DFT results

formula  symmetry  case  method  remark  result  observed
monoclinic Sc6Bi2SbS3  C2/m  -  PBEsol  -  enthalpy of formation -1.4 eV/atom  -
BaYAu2  P4/mmm  on the lattice of BaCaAu2  PBEsol  -  phonon contribution to the basal-plane electrical resistivity at 300 K 28.97 micro-ohm cm; phonon-limited electrical resistivity ρc at 300 K 27.03 micro-ohm cm; EPC constant λ 0.504; electronic mean free path at T = 300 K 4.905 nm  -
InPS2Se2  P1  -  r2SCAN+SOC  -  average volume per atom 27 Å³/atom  -
trigonal GaPSiSe  P3m1  -  r2SCAN+rVV10  -  hole conductivity effective mass (directional harmonic mean) 0.359 m₀  -
tetragonal Al5NP4  I-4  -  PBEsol  -  static dielectric constant 11  -
rhombohedral ordered Cd0.2Zn0.8Se  R3m  -2.25% (0001) biaxial strain, out-of-plane dimension fixed  revM11  doubtful: the k-mesh, or the interpolation on it, may be too coarse  computed lowest direct bandgap 7.817 eV  Cd0.2Zn0.8Se (alloy, zincblende, F-43m): band gap = 2.37 eV (film, 300 K, spectroscopic ellipsometry)
tetragonal RuCoNiAl3  P4mm  -  HSE06  -  near-Fermi-level density of states (DOS, window half-width ≈ 0.4 eV) 0.216 states/eV per atom  -
cubic NiAgIn  F-43m  -  PET-OMat-S (machine-learned potential)  -  B0 82 GPa  -
NaLiSe  F-43m  -  HSE06  -  average volume per atom 22 Å³/atom  -
Ti4CuZn  P4/mmm  -  r2SCAN+D3(BJ)  -  near-Fermi-level density of states (DOS, window half-width ≈ 0.4 eV) 0.782 states/eV per atom  -
tetragonal Cs2CaMgSb2  P-4m2  -  r2SCAN0  -  computed lowest direct bandgap 2.707 eV  -
orthorhombic ordered Sc0.25Ga0.5Al0.25N  Cmmm  -  HSE06  without LO-TO splitting  ω_max(Γ) 716 cm-1  -